{"compound": "beta-PdZn", "space_group": "No. 123", "experimental value": "volume 14.06 Å³/atom (diffraction)", "method": "r²SCAN+rVV10", "volume [Å³/atom]": 13.7}
{"compound": "monoclinic Zr5O2N", "space_group": "No. 15", "method": "r²SCAN, harmonic", "lowest optical phonon at Γ (negative if imaginary) by r2SCAN [cm⁻¹]": 122, "highest phonon at Γ without the LO shift by r2SCAN [cm⁻¹]": 495, "lowest phonon among the waves that double the cell (negative if imaginary) by r2SCAN [cm⁻¹]": 79, "most imaginary phonon (negative, or 0 if there is none) by r2SCAN [cm⁻¹]": 0, "top of the phonon spectrum by r2SCAN [cm⁻¹]": 499, "mean phonon frequency by r2SCAN [cm⁻¹]": 267}
{"compound": "rhombohedral Pb4SnTeS4", "space_group": "No. 160", "method": "HSE06+D3", "net magnetic moment [μB/atom]": 0.00}
{"compound": "tetragonal MnAu2", "space_group": "No. 139", "method": "r2SCAN", "bulk modulus [GPa]": 130}
{"compound": "orthorhombic YCrO3", "method": "HSE06 (on a learned potential's structures, which DFT didn't relax again where its forces were small, with any size correction from that potential's own relaxations, and in HSE06's lattice)", "migration barrier for interstitial Cu along the easiest path, by HSE06 [eV]": 0.487}
{"compound": "rhombohedral DyHf4Ru5", "space_group": "No. 166", "method": "r2SCAN", "remark": "4f levels left out", "computed band gap [eV]": 0.00}
{"compound": "tetragonal Hf2Nb3Si4", "space_group": "No. 92", "method": "r2SCAN", "computed band gap [eV]": 0.00}
{"compound": "tetragonal ScZr2Ga2", "space_group": "No. 127", "method": "r2SCAN", "bulk modulus [GPa]": 106}
{"compound": "Sc2(SeO3)3", "space_group": "P63/m", "method": "G0W0 from r²SCAN", "computed excess of the least direct gap over the band gap by G0W0, before the exciton [eV]": 0.12}
{"compound": "orthorhombic Ca3Pd4Si4", "space_group": "No. 71", "system": "(015)-oriented surface", "method": "r2SCAN", "surface energy [J/m2]": 1.12}
{"compound": "rhombohedral Cu12Nb4Te15S", "space_group": "No. 160", "method": "HSEsol", "computed band gap [eV]": 1.49}
{"compound": "monoclinic Li2NiMnTi2O8", "space_group": "No. 12", "method": "r²SCAN+U", "mass that the first step gives off as O2 [%]": 3.2}
{"compound": "YNiAl2", "space_group": "Cmcm", "method": "PBEsol", "net magnetic moment [μB/atom]": 0.00}
{"compound": "monoclinic CrRh2Te4", "space_group": "No. 12", "method": "r2SCAN", "bulk modulus [GPa]": 64}
{"compound": "monoclinic Sc2CoGeSi", "space_group": "No. 12", "method": "r2SCAN", "computed band gap [eV]": 0.00}
{"compound": "α-CuV2O6", "system": "(01-1)-oriented surface", "method": "r²SCAN+U+rVV10", "surface energy [J/m2]": 0.68}
{"compound": "monoclinic NdAsO4", "space_group": "No. 14", "system": "(011)-oriented surface", "method": "r2SCAN", "surface energy [J/m2]": 0.61}
{"compound": "tetragonal GaPb2Sb", "space_group": "No. 122", "system": "(112)-oriented surface", "method": "PBEsol", "surface energy [J/m2]": 0.36}
{"compound": "tetragonal Ba3V2O7", "space_group": "No. 139", "method": "r²SCAN+U", "density [g/cm³]": 6.17, "energy above competing phases [meV/atom]": 52}
{"compound": "hexagonal Nb4SnC3", "space_group": "No. 194", "method": "r2SCAN", "bulk modulus [GPa]": 222}
{"compound": "η-Ta2N3", "space_group": "No. 62", "system": "P at infinite dilution", "method": "r2SCAN", "heat of solution of P on N's site [eV]": 2.31, "heat of solution of P on N's site at saturation [eV]": 2.66, "change of volume by one atom of P on N's site [Å³]": 10.1}
{"compound": "rhombohedral Ba2PbB6O12", "space_group": "No. 167", "method": "HSE06", "computed least direct gap [eV]": 5.58}
{"compound": "tetragonal BaGe2P2", "space_group": "No. 105", "method": "HSE06", "computed least direct gap [eV]": 1.29, "computed band gap with spin-orbit coupling [eV]": 1.24}
{"compound": "trigonal Pb2As2Te5", "space_group": "No. 164", "method": "r²SCAN+rVV10", "density [g/cm³]": 7.27, "energy above competing phases [meV/atom]": 53, "cohesive energy [eV/atom]": 2.93}